crystal; space group; system; expt.; theory; remark; result
h-BN-like Al₀.₆₇Sc₀.₃₃N with 8.33% Ga substitution on the cation sublattice, layers constrained to be planar; -; clamped to the wurtzite phase's (0001) plane at -3% biaxial strain, one quasi-random Al28Sc16Ga4N48 cell; -; DFT-PBEsol; not checked against measurements; "unit-cell dimension a 3.173 Å; lattice constant c 4.661 Å"
rs-ZnO with 41.7 cation% Mg; -; stress-free, one quasi-random Zn28Mg20O48 cell; -; DFT-r2SCAN; not checked against measurements; unit-cell dimension a 4.242 Å
wurtzite-type GaN with magnesium substituted on 8.33% and titanium on 8.33% of the cation sites; -; (0001) film at 0% biaxial strain, one quasi-random Ga40Mg4Ti4N48 cell; -; DFT (LDA); not checked against measurements; "unit-cell dimension a 3.179 Å; lattice constant c 5.137 Å"
h-BN-like Al₀.₇₅Sc₀.₂₅N with 16.7% La substitution on the cation sublattice, layers constrained to be planar; -; clamped to the wurtzite phase's (0001) plane at +1% biaxial strain, one quasi-random Al28Sc12La8N48 cell; -; DFT (LDA); not checked against measurements; "unit-cell dimension a 3.373 Å; lattice constant c 4.677 Å"
Al-substituted perovskite CaTiO₃ (1 Al_Ti + 1 H_i per 8 f.u.); -; lowest arrangement found, stress-free, space group P1, pseudocubic axes a ≤ b ≤ c; -; DFT-PBEsol; not checked against measurements; "length of lattice vector a 3.794 Å; unit-cell edge length b 3.803 Å; lattice parameter c 3.809 Å; formula unit volume Vfu 54.96 Å^3; average M–X–M angle between connected octahedra 153.7 °; maximum deviation from 90° of the angles between lattice vectors 1.3 °"
MAX-phase GaV₂C; -; -; a = 2.93, c = 12.84 Å (MAX phase); RPBE; -; "length of lattice vector a 2.9538 Å; lattice parameter c 12.9716 Å"
AlN in the flat-layer P6_3/mmc-type hexagonal structure (planarity imposed), with Ca on 8.33% and Si on 8.33% of cation sites; -; clamped to the wurtzite phase's (0001) plane at +2% biaxial strain, one quasi-random Al40Ca4Si4N48 cell; -; DFT-r2SCAN; not checked against measurements; "unit-cell dimension a 3.208 Å; lattice constant c 4.370 Å"
anatase TiO2 with 2 La for Ti and 2 Cl for O in 8 formula units; -; lowest arrangement found, stress-free, space group P-1, the ideal anatase cell's axes a ≤ b; -; DFT-PBEsol; "not checked against measurements; the anatase cell is probably only metastable; the anatase cell is partly reconstructed"; "length of lattice vector a 3.898 Å; unit-cell edge length b 3.907 Å; lattice parameter c 11.284 Å; formula unit volume Vfu 41.91 Å^3; maximum deviation from 90° of the angles between lattice vectors 10.6 °"
Ga₄NiLu; No. 63; axes a < c < b; -; DFT-r2SCAN; -; "length of lattice vector a 4.015 Å; cell parameter along the b axis 14.901 Å; lattice parameter c 6.537 Å"
rutile TiO2 with 7 Sn for Ti in 8 formula units; -; one quasi-random cell, stress-free, space group Immm, the ideal rutile cell's axes a ≤ b; -; DFT (LDA); not checked against measurements; "length of lattice vector a 4.704 Å; unit-cell edge length b 4.704 Å; lattice parameter c 3.161 Å; formula unit volume Vfu 34.97 Å^3; maximum deviation from 90° of the angles between lattice vectors 0.1 °"
tetragonal PdO; P42/mmc; -; a = 3.043, c = 5.338 Å (tetragonal, cooperite (PdS) type, X-ray diffraction); RPBE; -; "length of lattice vector a 3.130 Å; lattice parameter c 5.443 Å"
wurtzite Al₀.₈₃Sc₀.₁₇N containing 8.33 at.% gadolinium relative to total cations; -; stress-free, one quasi-random Al36Sc8Gd4N48 cell; -; DFT (LDA); not checked against measurements; "unit-cell dimension a 3.228 Å; lattice constant c 4.995 Å"
ZrO₂ in the polar orthorhombic Pca2_1 structure with Ta replacing 12.5% of the cations and 3.12% of the cation sites left empty for charge compensation; -; stress-free, one quasi-random Zr27Ta4O64 cell; -; r2SCAN+rVV10; not checked against measurements; "unit-cell dimension a 5.254 Å; cell parameter b 5.032 Å; lattice constant c 5.065 Å"
rock salt GaN with B on 2.08% of the cation sites; -; stress-free, one quasi-random Ga47BN48 cell; -; DFT-PBEsol; not checked against measurements; unit-cell dimension a 4.226 Å
B2 RhMg; -; -; a = 3.099 Å (X-ray powder diffraction); DFT-r2SCAN; -; length of lattice vector a 3.090 Å
Y₂CH₂; No. 164; -; a = 3.656, c = 5.997 Å (diffraction); DFT-r2SCAN; -; "length of lattice vector a 3.665 Å; lattice parameter c 6.005 Å"
polar Pca2₁ phase of ZrO₂ with 6.25 cat.% Ga and 6.25 cat.% Ta; -; stress-free, one quasi-random Zr28Ga2Ta2O64 cell; -; DFT-HSE06; not checked against measurements; "unit-cell dimension a 5.280 Å; cell parameter b 5.028 Å; lattice constant c 5.063 Å"
layered hexagonal (held flat) ZnO with Mg on 50% of the cation sites; -; clamped to the wurtzite phase's (0001) plane at -3% biaxial strain, one quasi-random Zn24Mg24O48 cell; -; DFT-PBEsol; not checked against measurements; "unit-cell dimension a 3.157 Å; lattice constant c 5.378 Å"
GaN in the flat-layer P6_3/mmc-type hexagonal structure (planarity imposed), with Ca on 16.7% and Ta on 8.33% of cation sites; -; stress-free, one quasi-random Ga36Ca8Ta4N48 cell; -; DFT-PBEsol; not checked against measurements; "unit-cell dimension a 3.470 Å; lattice constant c 4.614 Å"
B4 Al₀.₇₅Sc₀.₂₅N with 2.08% P occupancy of the anion site; -; stress-free, one quasi-random Al36Sc12PN47 cell; -; r2SCAN+rVV10; not checked against measurements; "unit-cell dimension a 3.240 Å; lattice constant c 5.004 Å"
layered hexagonal (held flat) GaN with Lu on 8.33% of the cation sites; -; stress-free, one quasi-random Ga44Lu4N48 cell; -; DFT-r2SCAN; not checked against measurements; "unit-cell dimension a 3.355 Å; lattice constant c 4.729 Å"
AlN in the flat-layer P6_3/mmc-type hexagonal structure (planarity imposed), with Li on 4.17% and V on 4.17% of cation sites; -; stress-free, one quasi-random Al44Li2V2N48 cell; -; r2SCAN+rVV10; not checked against measurements; "unit-cell dimension a 3.292 Å; lattice constant c 4.148 Å"
layered hexagonal AlN with Si donors on 18.8% of the cation sublattice and compensating metal-site vacancies on 6.25% of it, flat layers imposed; -; stress-free, one quasi-random Al36Si9N48 cell; -; DFT-PBEsol; not checked against measurements; "unit-cell dimension a 3.252 Å; lattice constant c 4.156 Å"
zinc blende Ga0.75Sc0.25N with La on 8.33% of the cation sites; -; stress-free, one quasi-random Ga32Sc12La4N48 cell; -; DFT (LDA); not checked against measurements; unit-cell dimension a 4.624 Å